Calculated properties

| Formula | Symmetry | Case | Functional | Remark | Result | experimental value |
|---|---|---|---|---|---|---|
| ScPbIO6 | P312 | - | G0W0+BSE | - | electron–hole binding energy of the lowest direct excitonic state 0.452 eV; spectral position of the lowest-energy bright exciton 4.159 eV; 589 nm refractive index with excitonic contributions included 2.004 | - |
| Hg4MgS2Se3 | R3m, #160 | - | r2SCAN | - | formation enthalpy -0.48 eV/atom | - |
| HgBe2SeTe2 | C222 | - | r2SCAN+SOC | - | calculated band gap 0.00 eV | - |
| NbSn | I4/mmm, #139 | - | rVV10 | - | DOS within ~0.2 eV of EF 0.828 states/eV per atom; mean Fermi velocity ⟨vF⟩ 3.381 10⁵ m/s | - |
| Ca6FNSi2 | Fm-3m, #225 | - | PET-MAD-S 1.6 (machine-learned potential) | - | formation enthalpy -1.24 eV/atom | - |
| ClCr2IS2 | Pmm2, #25 | - | TM | doubtful: it includes the strain energy of another functional's geometry | formation enthalpy -0.90 eV/atom | - |
| CuTa2W5 | Pm, #6 | - | r2SCAN | - | DOS within ~0.2 eV of EF 0.512 states/eV per atom | - |
| GaNb6Pt | Pm-3, #200 | - | PBEsol | - | DOS within ~0.2 eV of EF 1.481 states/eV per atom | - |
| SSc4 | Cmce, #64 | - | TM | - | calculated band gap 0.00 eV | - |
| AmAs | R-3m, #166 | - | HSE06 | not the ground state | calculated band gap 0.00 eV | - |
| Ge2Mn3Sn | P6/mmm, #191 | - | LDA | - | c13 85.12 GPa; c33 283.8 GPa; c44 88.57 GPa; largest single-site spin moment (m_max) 1.800 μB; MCA energy (positive for easy-axis anisotropy) 0.027 meV atom⁻¹; uniaxial magnetocrystalline anisotropy constant Ku (positive for easy axis) 0.294 MJ/m³ | - |
| B2Ge2H12N2 | P21/c, #14 | - | DD-PBE0 | - | calculated band gap 6.50 eV | - |
| Si | R-3m, #166 | - | WC | doubtful | mean Fermi velocity ⟨vF⟩ 14.81 10⁵ m/s | - |
| SO2 | Aea2 | +1.6% uniaxial strain along [100], other dimensions held | HSE06+D3 | - | calculated direct gap Eg,dir 5.191 eV; median photon energy hν for optical transitions 11.71 eV | - |
| Br5RbZn2 | C2, #5 | - | SOGGA | doubtful | mh* (harmonic average over directions) 1.254 m_0 | - |
| Ni3Pt2 | I4/mmm, #139 | - | PBEsol | - | total magnetic moment per atom 0.51 Bohr magnetons per atom | - |
| Cd2S3Sn2Te | P4mm, #99 | lattice fixed to that of Pb2Cd2S3Te | r2SCAN | - | DOS within ~0.2 eV of EF 0.050 states/eV per atom | - |
| C6H5BrN2 | P-1 | at 4 GPa | PET-OMAD-S+D3(BJ) (machine-learned potential) | - | volume 9.3 A^3/atom | - |
| GeGaBiSe | P3m1 | on the lattice of GeGaSbSe | HSE06+D3(BJ) | - | calculated direct gap Eg,dir 0.349 eV | - |
| ordered InAs0.875Sb0.125 | R3, #146 | -1.5% uniaxial strain parallel to [11-20] | SevenNet-0 (machine-learned potential) | - | strain energy Es 0.733 meV atom⁻¹; uniaxial stress σ (positive in tension) -0.567 GPa | - |
| Ga4P3Sb | I-42m | - | r2SCAN | - | volume 22.1 A^3/atom | - |
| Cl3CsLi2 | P-4m2, #115 | - | HSE06 | - | calculated band gap 6.84 eV | - |
| imiterite (Ag2HgS2) | P21/c, #14 | - | PBEsol | - | volume 19.7 A^3/atom | volume = 20.34 Å³/atom (diffraction) |
| Ge3Si10Sn | R3m, #160 | - | OFR2 | - | DOS within ~0.4 eV of EF 0.086 states/eV per atom | - |